Calculated properties

Calculations on Sc5GaN6 in C2/m (+1% biaxial strain in the (001) plane) with MS1 yield a calculated smallest direct gap of 1.748 eV.
Calculations on CCl4 in Fdd2 with DD-PBE0 yield a calculated smallest direct gap of 8.004 eV.
Calculations on SbInF6 in R-3 with sX-LDA (remark: doubtful: it relaxed to a cell whose proportions differ from the given one's by over 8%) yield a calculated smallest direct gap of 4.525 eV and a hole mass (harmonic mean over directions) of 1.039 m_e.
Calculations on CO2 in Pa-3 (under 0.5 GPa pressure) with LDA yield a calculated smallest direct gap of 7.270 eV.
With HSE06+D3(BJ), we obtain for Ge3SSe5 in P31m a calculated smallest direct gap of 1.055 eV.
With GW (G0W0 from PBE), we obtain for cubic LaAlO3 (+2% (001) biaxial strain) a calculated smallest direct gap of 4.649 eV. In the lab, unstrained LaAlO3 (R-3c) shows a band gap of 5.6 eV (single crystal, optical measurement).
With LDA, we obtain for GeSc4Se7 in P-3m1 a calculated smallest direct gap of 1.239 eV.
With r2SCAN, we obtain for Ag4Cd2SiGeS8 in Pm a calculated smallest direct gap of 1.280 eV.
With HSE12s, we obtain for HgAl2Po4 in I-4 a calculated smallest direct gap of 0.886 eV.
With HSE06, we obtain for CsAuC2 in P42/mmc a calculated smallest direct gap of 2.978 eV and a hole mass (harmonic mean over directions) of 0.816 m_e.
With r2SCAN, we obtain for Pb2Cd4SSe5 in P3m1 a calculated smallest direct gap of 1.477 eV.
With mTASK, we obtain for Ba3ZnAs2O in P4/mmm a calculated smallest direct gap of 2.209 eV.
Calculations on thortveitite-type Sc2Ge2O7 in C2/m with HSEsol yield a calculated smallest direct gap of 6.195 eV.
Calculations on Cd2B2SiO7 in P-421m with DD-r2SCANH yield a calculated smallest direct gap of 6.409 eV.
Calculations on ordered Sc0.2Al0.8N in Imm2 with HSE06 yield a calculated smallest direct gap of 3.998 eV. Experimentally, Sc0.2Al0.8N (alloy, P63mc) has a band gap of 5.0 eV (film, absorption edge from spectroscopic ellipsometry).
With r2SCAN, we obtain for In2Ti2O7 in C2/m (+2% biaxial strain in the (001) plane) a calculated smallest direct gap of 3.613 eV.